Calculated properties

[r2SCAN+D4] Ba2BiInS5 (space group #36): a-axis lattice constant = 4.175 Å, b lattice parameter = 18.376 Å, unit-cell edge length c = 12.841 Å; vs experimental value: a = 4.253, b = 18.252, c = 12.685 Å (293 K, diffraction, on the paper's own axes)
[GGA-PBE] Li3BO3 (space group P21/c): computed VBM–CBM gap = 5.27 eV
[LAK] rock-salt YS (space group Fm-3m): C33 = 228 GPa, C44 = 25.0 GPa, C66 = 25.0 GPa; vs experimental value: C44 = 30 GPa
[r2SCAN+D3] CaTaO2N (space group #26): computed E_g^dir = 2.01 eV; vs experimental value: CaTaO2N (perovskite, Pnma): band gap = 2.4 eV
[rVV10] Tl3TaS4 (space group #217): atomic volume = 29.1 Å3/atom; vs experimental value: volume = 28.20 Å³/atom (diffraction)
[RPBE] KNbO3 (space group Pm-3m): C33 = 350 GPa, C44 = 91.9 GPa, C66 = 91.9 GPa; vs experimental value: C44 = 90 GPa (cubic, high-temperature cubic phase)
[HSEsol] Ca2ZnSi2O7 (space group #113): computed E_g^dir = 6.21 eV
[QSGW] Li2In2GeS6 (space group #9), single point on the r2SCAN geometry: computed E_g^dir = 4.31 eV; vs experimental value: band gap = 3.45 eV
[B3LYP] beta-NaFeO2-type LiGaS2: atomic volume = 20.9 Å3/atom; vs experimental value: volume = 20.01 Å³/atom (diffraction)
[optB86b-vdW] Heusler-type Mn3Si: Mn spin magnetic moment m_s = 2.06 μ_B; vs experimental value: ordered moment = 0.19 μB (single crystal, for Mn, single-crystal neutron diffraction)
[MS2] sphalerite ZnTe: aggregate shear modulus = 25.4 GPa, E (polycrystalline average) = 65.0 GPa, isotropic transverse contraction ratio = 0.282, C11 = 71.5 GPa, C12 = 39.0 GPa, C13 = 39.0 GPa; vs experimental value: shear modulus = 23.5 GPa, Young's modulus = 61 GPa (literature aggregate value), Poisson's ratio = 0.3 (isotropic average of measured elastic constants), C11 = 71.3 GPa (300 K), C12 = 40.7 GPa (cubic)
[LAK] NaLiHSiB3O8 (space group #14): formation enthalpy = -2.50 eV/atom
[BEEF-vdW, with its ensemble's spread] VCl3 (space group #148): formation enthalpy = -1.40 eV/atom; vs experimental value: formation enthalpy = -580.7 kJ/mol (298 K)
[GGA-PBE] ferberite (FeWO4) (space group P2/c) (remark: in its own antiferromagnetic order): magnetization M = 0.00 Bohr magnetons per atom
[GGA-PBE] WCl6 (space group R-3): a-axis lattice constant = 6.860 Å, unit-cell edge length c = 18.193 Å; vs experimental value: a = 6.088, c = 16.68 Å (α)
[HSE06+D3] shandite-type Co3Sn2S2: formation enthalpy = -0.40 eV/atom
[DFT-LDA] zinc-blende CuCl: high-frequency dielectric constant = 5.63; vs experimental value: electronic permittivity = 3.7
[GGA-PBE] HgIn2Te4 (space group I-42m): ε(0) = 16.8; vs experimental value: static permittivity = 11.06 (defect stannite, single crystal, in the basal plane, 300 K, infrared reflectivity)
[DFT-LDA] LiSrBO3 (space group #14): atomic volume = 11.0 Å3/atom; vs experimental value: volume = 11.64 Å³/atom (diffraction)
[vdW-DF3-opt2] SbTeI (space group #12): a-axis lattice constant = 13.719 Å, b lattice parameter = 4.243 Å, unit-cell edge length c = 9.220 Å, angle β between lattice vectors a and c = 128.36 °; vs experimental value: a = 13.698, b = 4.229, c = 9.191 Å (monoclinic, single crystal, single-crystal XRD, on the paper's own axes)
[RPBE] PrB6 (space group #221): atomic volume = 10.4 Å3/atom; vs experimental value: volume = 10.00 Å³/atom (diffraction)
[BEEF-vdW] Na2In2SiS6 (space group Cc): computed E_g^dir = 2.29 eV; vs experimental value: band gap = 3.27 eV (monoclinic)
[BLYP] brownmillerite-type Sr2Co2O5 (space group #46): a-axis lattice constant = 16.470 Å, b lattice parameter = 5.549 Å, unit-cell edge length c = 5.453 Å; vs experimental value: a = 5.47, b = 5.574, c = 15.745 Å (brownmillerite, on the paper's own axes)
[LAK] demicheleite-(Cl) (BiSCl): atomic volume = 28.0 Å3/atom; vs experimental value: volume = 25.33 Å³/atom (diffraction)